First-principles data

LiCl (I4/mmm); rev-vdW-DF2; density: 1.749 g/cc; cell length a: 3.503 angstrom; vs observed: LiCl (rock salt, Fm-3m): density 2.068 g/cm³ (295 K, X-ray density)
HfZrGe2O8 (I-4), -4.5% biaxial strain in the (001) plane; GW (G0W0@PBE); calculated E$_g$ (direct): 6.577 eV
AuInSn$_3$ (Cc), +1% biaxial strain in the (100) plane; DFT-PBE; cell length a: 12.06 angstrom; b lattice parameter: 6.788 angstrom; unit-cell parameter c: 6.457 angstrom; density: 8.392 g/cc; average nearest-neighbor distance: 2.910 angstrom; min. Au–1NN distance: 2.892 angstrom
SnGe$_3$SeTe$_3$ (Cm), +2% biaxial strain in the (001) plane, other dimensions held; DFT (LDA); direction-averaged hole mass m$_h$ (harmonic mean): 0.323 m_e
Ag2H2OSe (Pm); mBJ; average electron effective mass: 0.29 m_e
Na2CO3 (C2/m), +0.75% biaxial strain in the (001) plane; DFT-r2SCAN; V/N: 11.3 Å^3/atom; vs observed: unstrained Na2CO3 (C2/m): volume 11.39 Å³/atom (110 K, diffraction)
NiCoO2 (R-3m); MACE-MPA-0 (machine-learned potential); V/N: 10.5 Å^3/atom
NiFe (Pm-3m), at 5 GPa; DFT (LDA); V/N: 10.4 Å^3/atom; vs observed: NiFe (P4/mmm) at ambient pressure: volume 11.49 Å³/atom (diffraction)